Q: What does PBEsol give for ScAu$_4$In in Cmmm, no. 65?
A: The lowest zone-centre optic mode frequency (negative when imaginary) is 26.73 cm-1, the electron-phonon coupling constant λ is 0.283 and the electron mean free path at 300 K is 11.24 nm.

As measured, unstrained ZrGeO4 (I41/a) has a volume of 10.41 Å³/atom (diffraction).
Task: estimate the HSE06 result for ZrGeO4 in I41/a (-0.8% biaxial strain in the (100) plane).
Answer: atomic volume 10.3 Å³/atom

Task: estimate the DSH result for SrSnS$_2$ in R$\bar{3}$m, no. 166.
Answer: calculated band gap E$_g$ 2.08 eV

Q: What does r2SCAN+SOC give for MnInSn in I4mm?
A: The net magnetization is 1.26 μB per atom.

Task: estimate the PBEsol result for Cd$_3$BiI$_3$ in Pm, no. 6.
Answer: volumetric mass density 5.249 g/cm³, ⟨d$_{NN}$⟩ 2.828 Å, cell length a 7.691 Å, unit cell dimension b 4.801 Å, unit-cell edge length c 7.956 Å and conventional-cell β 93.29 degrees

Task: estimate the r2SCAN+rVV10 result for Hf$_2$AgNi in Amm2, no. 38.
Answer: atomic volume 17.7 Å³/atom

Task: estimate the HSE06+D3(BJ) result for TiNbSe4 in P2/m.
Answer: atomic volume 20.0 Å³/atom

Task: estimate the LDA result for Cd$_2$ZnHgTe$_4$ in Pm, no. 6.
Answer: atomic volume 31.6 Å³/atom

Q: What does r2SCAN give for Fr$_2$CsHF$_2$ in C2/m, no. 12?
A: The volumetric mass density is 5.688 g/cm³, the ⟨d$_{NN}$⟩ is 3.068 Å, the cell length a is 22.93 Å, the unit cell dimension b is 4.389 Å, the unit-cell edge length c is 7.600 Å and the conventional-cell β is 109.4 degrees.

Task: estimate the r2SCANh+SOC result for RbTlSb$_2$S$_4$ in C2, no. 5.
Answer: atomic volume 30.7 Å³/atom

Task: estimate the LDA result for RbScC2S4O2 in P-1 (remark: doubtful: it includes the strain energy of another functional's geometry).
Answer: energy of mixing ΔE$_{mix}$ (reference states: RbScC$_2$O$_6$ and RbScC$_2$S$_6$, both in space group R$\bar{3}$) 9.725 meV per atom

Task: estimate the r2SCAN result for Sn4S7Se in R3m (at 6 GPa).
Answer: lowest zone-centre optic mode frequency (negative when imaginary) 59.00 cm-1, mean κ$_{lat}$ (T = 300 K) 8.413 W/m·K, 300 K lattice thermal conductivity (LTC) transverse to the c axis 8.128 W/m·K, lattice thermal conductivity κ$_L$ along c at 300 K 8.983 W/m·K and mean phonon thermal conductivity κ$_{ph}$ at 300 K, excluding phonon-isotope scattering 8.606 W/m·K

Measurements on CaMnSi2O6 (C2/c) find a volume of 11.65 Å³/atom (diffraction).
Task: estimate the r2SCAN+rVV10 result for CaMnSi$_2$O$_6$ in R$\bar{3}$, no. 148.
Answer: atomic volume 12.5 Å³/atom

Q: What does AM05 give for SrPdPt$_2$O$_6$ in Cmmm, no. 65 (+1.5% biaxial strain parallel to (100))?
A: The near-Fermi-level density of states (DOS, window half-width ≈ 0.2 eV) is 0.234 states/eV per atom.

Q: What does PET-MAD-S 1.6 (machine-learned potential) give for BiAlF$_6$ in R$\bar{3}$, no. 148 (under an applied pressure of 4 GPa)?
A: The atomic volume is 12.3 Å³/atom.

In experiments on Fe3Ge (Fm-3m), the saturation moment per atom is 1.323 μB (saturation magnetisation).
Q: What does LDA give for Fe3Ge in Fm-3m?
A: The net magnetization is 1.17 μB per atom.